Simulation summary

InAl2NSb2 [P3m1, #156] (using the InAl2NAs2 cell parameters) was studied in HSE, where its DOS within ~0.4 eV of EF equals 0.228 states/eV per atom.

Within PET-OMat-S (machine-learned potential), Ni2AuCuSn4 intermetallic [P312, #149] is found to have an isotropic shear modulus μ (Hill approximation) of 34.17 GPa, an E_Hill of 91.44 GPa, a highest Γ-point phonon frequency of the simulation cell of 247.3 cm⁻¹, an energy relative to the P-3m1 ordering of 7.102 meV per atom, a Voigt-Reuss-Hill Poisson ratio ν_VRH of 0.338 and a longitudinal sound velocity vl (polycrystalline) of 3.895 km s⁻¹.

Within r²SCAN, Mo2WRu4Co [C2/m] is found to have a shortest Ru–neighbor distance in the first coordination shell of 2.687 angstrom and a distance from ruthenium to the furthest atom in its first coordination sphere of 2.720 angstrom.

InFeIr2 [Fm-3m] was studied in PET-OMat-S (machine-learned potential), where its minimum optical phonon frequency ω_min at the Γ point (imaginary modes negative) equals 120.3 cm⁻¹.

Within HSE, InGaO3 (indium gallium oxide) [P61, #169] (-3% uniaxial deformation along [0001]) is found to have a mean atomic volume of 15.9 Å3/atom. In experiments on unstrained InGaO3 (P63/mmc), the volume is 11.42 Å³/atom (diffraction).

Within r²SCAN+D3(BJ), Zr6P3Se4S2 [C2/m, #12] is found to have a mean atomic volume of 21.8 Å3/atom.

Mn3Ge (manganese germanide) [Pm-3m, #221] (-3% uniaxial deformation along [001]) was studied in PET-OMat-S (machine-learned potential), where its ΔE vs. the undeformed cell equals 2.607 meV per atom and its uniaxial tensile stress (negative in compression) equals -2.156 GPa.

Within GGA-PBEsol, Au3Sb2 [Ibam] is found to have a mean atomic volume of 22.0 Å3/atom.

Within GGA-PBEsol, PbFe2Cl6 (lead iron chloride) [P-31m, #162] is found to have a mean atomic volume of 23.5 Å3/atom.

Ti2TaIr intermetallic [P4/mmm, #123] was studied in PET-MAD-S 1.6 (machine-learned potential), where its mean atomic volume equals 16.0 Å3/atom.

Ti4Co3IrP4 (titanium cobalt iridium phosphide) [P-43m, #215] was studied in RS-DDH, where its calculated bandgap equals 1.35 eV.

Mg2SnGeO6 [C2/m, #12] was studied in MACE-MPA-0 (machine-learned potential), where its mean atomic volume equals 10.4 Å3/atom.

Ti3Re8Al intermetallic [P3m1, #156] was studied in SOGGA (remark: doubtful: the average over energy may be far from the value at the Fermi level itself, and can even change the other way), where its DOS within ~0.4 eV of EF equals 0.817 states/eV per atom.

BaRh2Sn intermetallic [P63/mmc, #194] (under biaxial strain of -1% in the (10-10) plane) was studied in r²SCAN, where its calculated bandgap equals 0.00 eV.

Within r²SCAN, RePd5 intermetallic [Cmmm, #65] (+2.4% equibiaxial strain in (001), other strain components zero) (remark: doubtful) is found to have a ΔE vs. the undeformed cell of 23.09 meV per atom.

Within HSE06+D3(BJ), C10H8N2O2Te [P-1, #2] is found to have a mean atomic volume of 10.6 Å3/atom.

AuCoS2 (gold cobalt sulfide) [R-3m, #166] was studied in mBEEF, where its conduction-band effective mass equals 0.56 m₀.

Within PET-MAD-S 1.6 (machine-learned potential), ZrTi2W [P4/mmm] is found to have a mean atomic volume of 18.3 Å3/atom.

NaMg2AlSeS3 [Cm] (-1% biaxial strain in the (010) plane) was studied in HSE, where its cell parameter a equals 8.417 angstrom, its unit-cell edge length b equals 8.664 angstrom, its unit-cell parameter c equals 6.569 angstrom, its calculated density equals 2.435 g cm⁻³, its mean nearest-neighbour (NN) spacing equals 2.374 angstrom and its shortest Se–neighbor distance in the first coordination shell equals 2.374 angstrom.

Within r²SCAN+D3(BJ), InGaSTe [P3m1, #156] is found to have an E_form of -0.52 eV/atom.

Within optB88-vdW, C6Cl2N2S4 [P21/c] is found to have a calculated bandgap of 0.80 eV.

Within AM05, K2HfPoO6 [Fm-3m] is found to have an E_form of -1.83 eV/atom.

Within GGA-PBEsol, hexagonal Laves phase Mn2Co3Ge (under biaxial strain of -0.5% in the (11-20) plane) is found to have a DOS within ~0.4 eV of EF of 1.173 states/eV per atom, a near-EF spin polarization of -33.37 %, a largest local magnetic moment (spin contribution) of 3.308 μB, a ΔE vs. the undeformed cell of 0.272 meV per atom and a half-trace of the in-plane stress tensor (compression negative) of -1.238 GPa.

Within TASK, C4H12Cl2CoN20 [P4nc] (at 16 GPa) is found to have a largest local magnetic moment (spin contribution) of 0.917 μB.

Within PET-OMat-S (machine-learned potential), Be2CdZnSe4 [I-42m] is found to have a B0 of 60 GPa.

Within GGA-PBEsol, Ge8Si7C [R3m, #160] is found to have an E_form of 0.18 eV/atom.

trinickel silicide [Fm-3m, #225] was studied in MACE-MPA-0 (machine-learned potential) (remark: doubtful: the cell is unstable against strain in DFT), where its C11 equals 190.3 GPa, its C12 equals 218.8 GPa and its C44 equals 115.0 GPa.

Within GGA-PBEsol, Au7Ag2In2 intermetallic [C2/m, #12] (ε = +1% along [001], all other strain components zero) is found to have a DOS within ~0.4 eV of EF of 0.314 states/eV per atom.

HHgOF [Pmn21, #31] was studied in GGA-PBEsol, where its calculated bandgap equals 0.29 eV.

Within r²SCAN, Sr2MnReO6 (strontium manganese rhenium oxide) [Fm-3m, #225] (external pressure of 16 GPa) (remark: doubtful) is found to have a magnetic moment per atom of 0.09 Bohr magnetons per atom. As measured, Sr2MnReO6 (double perovskite, P21/c) at ambient pressure has a saturation moment per atom of 0.28 μB (4.2 K, at 5 T).

Within PET-OMAD-S (machine-learned potential), Sn4Ge4SeSTe6 [Pm, #6] (under biaxial strain of -2% in the (001) plane) is found to have a ΔE vs. the undeformed cell of 3.807 meV per atom and a half-trace of the in-plane stress tensor (compression negative) of -1.156 GPa.

Within HSE12s, Ca3CuN2O [P4/mmm, #123] (ε = +3% along [001], all other strain components zero) is found to have a calculated bandgap of 0.00 eV.